Simulation summary

Experiment gives F6 K1 Rh1 (R-3) at ambient pressure a = 7.46 Å (powder XRD). According to r2SCAN, rhombohedral F6 K1 Rh1 in R-3, #148 (at a pressure of 5 GPa) has a unit-cell edge length a of 7.078 Å, a c-axis length of 6.857 Å, a crystal density of 4.287 g/cc, a mean nearest-neighbour distance of 1.964 Å, a smallest first-neighbour distance of rhodium of 1.861 Å and a maximum first-shell bond length around rhodium of 1.861 Å.

At the r2SCAN level, orthorhombic As1 Ga1 In1 N1 in Pmn21, #31 shows a unit-cell edge length a of 3.778 Å, a unit-cell parameter b of 7.472 Å, a c-axis length of 5.310 Å, a crystal density of 6.058 g/cc, a mean nearest-neighbour distance of 2.121 Å and a smallest first-neighbour distance of gallium of 1.940 Å.